Calculated properties

Q: What does r²SCAN give for Cs2PtC2 (P-3m1)?
A: The shear modulus is 16 GPa and the Young's modulus is 41 GPa.

Task: estimate the r²SCAN result for V3B2(211) surface (P4/mbm).
Answer: surface energy 3.69 J/m2

Q: What does r²SCAN give for the point defect H_i in Ti3Se (Cmcm)?
A: The binding energy of one added H atom is 0.63 eV, the volume that one added H atom takes up is 0.5 Å³ and the change of the cell's net moment with one H atom added is 0.00 μB.

Q: What does r²SCAN give for Cu4FeS4 (I-42m)?
A: The volume is 16.6 Å³/atom.

Q: What does r²SCAN+rVV10 give for Ag3Sn2Ge3P6 (I-43m)?
A: The volume is 20.6 Å³/atom.
In experiments on it, the volume is 20.26 Å³/atom (diffraction).

Task: estimate the r²SCAN result for GdHg5(11-20) surface (P-62m).
Answer: surface energy 0.52 J/m2

Q: What does G0W0@r²SCAN (with r²SCAN's spin-orbit coupling added) give for Al5As3Se3 (Cm)?
A: The calculated least direct gap by G0W0 with spin-orbit coupling is 2.66 eV and the calculated excess of the least direct gap over the band gap by G0W0 with spin-orbit coupling is 0.00 eV.

Q: What does r²SCAN give for Na2Cu4S3 (C2/m)?
A: The bulk modulus is 56 GPa.

Q: What does r²SCAN, for its lowest face give for Mg2Rh3Sb (P-3m1)?
A: The surface energy is 1.35 J/m² and the work function is 4.41 eV.

Q: What does r²SCAN give for Li2GeO3 (Cmc21)?
A: The formation energy is -2.12 eV/atom.

Q: What does r²SCAN+rVV10 give for the (01-18) surface of Ti5Sn2N3 (R-3m)?
A: The surface energy is 1.54 J/m2.

Task: estimate the r²SCAN result for La3Cu4 (Immm).
Answer: volume 23.2 Å³/atom

Q: What does r²SCAN+U give for Cu2CoO3 (Pmmn)?
A: The largest atomic moment is 2.56 μB, the magnetisation is 0.00 T and the lead of parallel spins over the best other order is -78 meV per magnetic atom.

Task: estimate the r²SCAN result for AlB2-type HfB2 (P6/mmm).
Answer: net magnetic moment 0.00 μB/atom

Task: estimate the r²SCAN result for Hf4Fe4Ge7 (I4/mmm).
Answer: largest atomic moment 2.24 μB, magnetisation 0.00 T, size of the spin polarisation at Fermi level 0.00 % and lead of parallel spins over the best other order -53 meV per magnetic atom

Q: What does r²SCAN give for NpRu6Ga5 (Cmmm) (remark: 73% if the elements aren't told apart)?
A: The share of the equilibrium shape on its main form of face is 50 %.

Task: estimate the LDA result for Hf4N5(100) surface (I4/m).
Answer: work function 2.75 eV

Q: What does r²SCANh give for ScGa15Mo8O48 (Fmm2)?
A: The formation energy is -2.06 eV/atom.

Task: estimate the r²SCAN+rVV10 result for α-CdSO4(010) surface.
Answer: surface energy 0.60 J/m2

Task: estimate the RPBE result for the (10-10) surface of Sc2MnNi3 (P63/mmc).
Answer: adsorption energy of H by RPBE -0.78 eV, adsorption energy of S by RPBE -2.97 eV and adsorption energy of H less that of S by RPBE 2.19 eV

Task: estimate the HSE result for InGa7As8 (F-43m).
Answer: volume 23.6 Å³/atom

Q: What does r²SCAN give for interstitial S in Rh7B3 (P63mc) (remark: with one B atom pushed out of its site)?
A: The volume that one added S atom takes up is 15.7 Å³.

Task: estimate the r²SCAN result for the (112) surface of Ti5Al2Sn (I4/mmm).
Answer: work function 4.06 eV

Task: estimate the r²SCAN+rVV10 result for SrMg3Ag2 (P6/mmm).
Answer: bulk modulus 46 GPa

Q: What does r²SCAN+rVV10 give for BaGa2SiSe6 (P1)?
A: The net magnetic moment is 0.00 μB/atom.

Q: What does r²SCAN give for Cu3PdO6 (P2/m) (remark: the magnetic order is undecided)?
A: The net magnetic moment is 0.24 μB/atom.

Task: estimate the RPBE result for the (100) surface of Co3ZnC (Pm-3m).
Answer: adsorption energy of N by RPBE -0.21 eV

Q: What does TASK give for chalcopyrite CuAlTe2?
A: The calculated excess of the least direct gap over the band gap in TASK is 0.05 eV.

Task: estimate the r²SCAN result for La3AuO(011) surface (Pnma).
Answer: surface energy 0.91 J/m2

Q: What does r²SCAN+rVV10 give for Sc2AlSi2 (P4/mbm) (spin polarisation off)?
A: The density is 3.33 g/cm³, the cohesive energy is 5.12 eV/atom and the states at Fermi level is 0.314 per eV per atom.

Task: estimate the HSE result for Ca2ZrSi4O12 (P21/m).
Answer: calculated least direct gap 6.95 eV and calculated band gap with spin-orbit coupling 6.74 eV

Task: estimate the HSE result for Hf4ZrN4 (I4/m).
Answer: calculated band gap 0.00 eV